First-principles data

intermetallic RuCuAl6 (Fm-3m) by LDA => calculated band gap 0.00 eV
intermetallic Ta5Au (Cmmm) by r2SCAN => calculated band gap 0.00 eV
NbWRu6Si4 (niobium tungsten ruthenium silicide) (I4/mmm) by rev-vdW-DF2 => calculated band gap 0.00 eV
GaAlB2N4 (Amm2), -1.6% biaxial strain in the (001) plane by DD-PBE0 => calculated band gap 4.57 eV
BaAg2SiS2Te2 (C2) by r²SCAN-L => calculated band gap 1.13 eV
intermetallic ScTaAl4 (F-43m) by vdW-DF-cx => calculated band gap 0.00 eV
zinc-blende BN, ε_biax = +0.5% in the (111) plane by HSE06 => calculated band gap 5.87 eV; vs measured: unstrained BN (zincblende, F-43m): band gap 6.36 eV (298 K)
ScNbO4 (scandium niobium oxide) (C2/m) by GW (G₀W₀@PBEsol) => calculated band gap 5.17 eV; vs measured: ScNbO4 (monoclinic wolframite-type, P2/c): band gap 4.8 eV (powder, UV-vis diffuse reflectance)